Calculated properties

At the DFT-r2SCAN level, cubic TaIrSi (F-43m, No. 216) shows an incompressibility of 230 GPa. According to PET-OMat-S (machine-learned potential), tetragonal CaPd2SiAs (I4mm, No. 107) has a formation energy per atom of -0.80 eV atom⁻¹. At the DFT-HSE06 level, Ag2HgGeTe4 (I-42m) (+1.5% biaxial strain in the (100) plane) shows a theoretical E_g of 0.19 eV. At the DFT-PBEsol level, η-Ti3N2 (at 15 GPa) shows an atomic volume of 10.3 Å3/atom. According to PET-MAD-S 1.6 (machine-learned potential), cubic beryllium telluride (BeTe) (F-43m, No. 216) (-1% uniaxial strain along [001]) has a κ_l,avg (300 K) of 75.99 W m-1 K-1, a lattice thermal conductivity perpendicular to the c axis at 300 K of 76.50 W m-1 K-1, a κ_L along the c axis at 300 K of 74.95 W m-1 K-1 and an average lattice thermal conductivity of the isotopically pure crystal at 300 K of 128.7 W m-1 K-1. At the HSE12s level, tetragonal In4Co (I4/mmm, No. 139) shows a frequency of the lowest Γ-point optical mode (negative values denote imaginary frequencies) of 20.05 cm⁻¹. According to PBEsol+DMFT, RuAl2 (Fddd) (-1.5% uniaxial strain along [010]) has a largest lasting magnetic moment of any d shell in the paramagnetic regime of 0.012 Bohr magnetons and a maximum short-time (τ = 0) d-shell moment of 1.395 Bohr magnetons. At the DFT-r2SCAN level, trigonal SrLaAg2As2 (P-3m1, No. 164) (on the lattice of SrLaAg2Sb2) shows an average nearest-neighbour interatomic distance of 2.971 Å and an As-site bond length averaged over the 3 nearest neighbours of 2.736 Å. According to DFT-HSE06, tetragonal VCuPd2 (I-4m2, No. 119) has a frequency of the lowest Γ-point optical mode (negative values denote imaginary frequencies) of 149.9 cm⁻¹. According to DFT-r2SCAN, B3As2Sb (I-4m2) has an atomic volume of 15.1 Å3/atom. According to DFT (LDA), ReIr5 (Cmmm) has an atomic volume of 13.9 Å3/atom. At the SCAN level, Hf2MoPt (Fm-3m) shows an atomic volume of 17.4 Å3/atom. According to DFT (LDA), orthorhombic ScAlN2 (Pmm2, No. 25) (remark: doubtful: it includes the strain energy of another functional's geometry) has a formation energy per atom of -1.86 eV atom⁻¹. As measured, unstrained CdSe (P63mc) has a volume of 28.05 Å³/atom (diffraction). At the DFT-PBEsol level, zinc blende cadmium selenide (F-43m, No. 216) (-3% uniaxial strain along [111]) shows an atomic volume of 27.9 Å3/atom. At the DFT-HSE06 level, orthorhombic PtNiGeSi (Pmm2, No. 25) (at 7.5 GPa) shows an atomic volume of 13.2 Å3/atom. At the DFT-r2SCAN level, RbKBr2F2 (Cmcm) (+3% biaxial strain in the (100) plane, other dimensions held) shows an ε_s of 11.6.